First-principles data

Compound  Space group  System  Functional  Remark  Result  lab value
BN  Fmm2  +2% biaxial strain in the (010) plane  HSE06+BSE  -  binding energy of the lowest zero-momentum exciton 0.713 eV; lowest dipole-allowed exciton energy 4.920 eV; refractive index at 589 nm including excitonic effects 2.231  unstrained BN (hexagonal, P63/mmc): exciton binding energy = 150 meV, or 0.15 eV (approximate); unstrained BN (zincblende, F-43m): refractive index = 2.117 (visible range)
CaWSe4  No. 88  -  PET-MAD-S 1.6 (machine-learned potential)  -  mean atomic volume 27.5 Å3/atom  -
1T-ZrTe2  P-3m1  +3% uniaxial strain along [11-20]  HSE06+D3(BJ)  -  mean atomic volume 28.3 Å3/atom  -
ordered Sn0.4Si0.1Ge0.5  No. 44  -1% biaxial strain parallel to (010)  MACE-MPA-0 (machine-learned potential)  -  energy difference ΔE with respect to the unstrained lattice 1.448 meV/atom; average in-plane normal stress (+ tensile, − compressive) -0.852 GPa  -
Hf2MoAg  No. 225  -  PBEsol  without LO-TO splitting  highest optical phonon frequency at Γ 176 cm-1  -
SrIrAl4Si2  No. 123  -  HISS+SOC  -  mean atomic volume 18.2 Å3/atom  -
BiCrO3 (bismuth chromite)  No. 167  -  PBE0  not the ground state  maximum local spin moment 2.575 μ_B  BiCrO3 (monoclinic distorted perovskite, C2/c): ordered moment = 2.55 μB (powder, for Cr, neutron diffraction)
Na3AuTe2  No. 167  -  r²SCAN+D4  -  mean atomic volume 30.7 Å3/atom  -
Ba3InO5  No. 140  -  HSE06  -  mean atomic volume 18.2 Å3/atom  -
trigonal dititanium carbide  No. 166  -  r2SCAN  -  electronic density of states near the Fermi level (within about 0.2 eV) 0.670 states/eV per atom; average vF 2.974 10⁵ m/s; GH 67.44 GPa; Hill Young's modulus EH 175.0 GPa; C11 328.8 GPa; C12 88.37 GPa  -
Cs2MgSnCl6  No. 225  -  r2SCAN  -  formation enthalpy -1.93 eV/atom  -
NbSi2C3  No. 44  -  HSE06  -  formation enthalpy 0.09 eV/atom  -
LaAg3Zn2  No. 191  -  SevenNet-0 (machine-learned potential)  -  C44 22.58 GPa; νH 0.368; longitudinal acoustic velocity (polycrystalline average) 3.638 km s⁻¹; polycrystalline shear wave velocity 1.663 km s⁻¹; elastic-constant Debye temperature TD 204.1 K  -
PbCaF4  No. 141  -  r²SCANh  -  mean atomic volume 15.3 Å3/atom  -
InGa5B2N8  No. 160  -  PBEsol  -  directionally averaged hole effective mass (harmonic mean) 0.640 m₀  -
anti-CdI2-type Ti2O  P-3m1  +2% uniaxial strain along [1-100]  PBEsol+U  -  softest optical mode frequency at q = 0 (negative if unstable) 169.1 cm-1  -
Ga2PN  No. 115  -  LDA  -  mean atomic volume 15.4 Å3/atom  -
spinel magnesium indium selenide  -  -  r2SCAN  -  a-axis lattice constant 11.34 Å; density 5.197 g/cm3; average nearest-neighbor distance ⟨dNN⟩ 2.640 Å  -
Ni5Al  Cmmm  -  HSE12s  doubtful: the cell isn't fully relaxed  mean atomic volume 12.6 Å3/atom  -
KAg2AlF6  No. 225  -  HSE06  -  mean atomic volume 15.3 Å3/atom  -
LiAg3TiSe4  No. 215  -  r2SCAN  -  mean atomic volume 25.6 Å3/atom  -
NaZnAsO4  I-4  -  WC  -  formation enthalpy -1.45 eV/atom  -
MgOsO4  No. 13  -  r²SCAN+rVV10  -  mean atomic volume 10.7 Å3/atom  -
Mg6CuZn  I4/mmm  -  PBEsol  -  incompressibility 46 GPa  -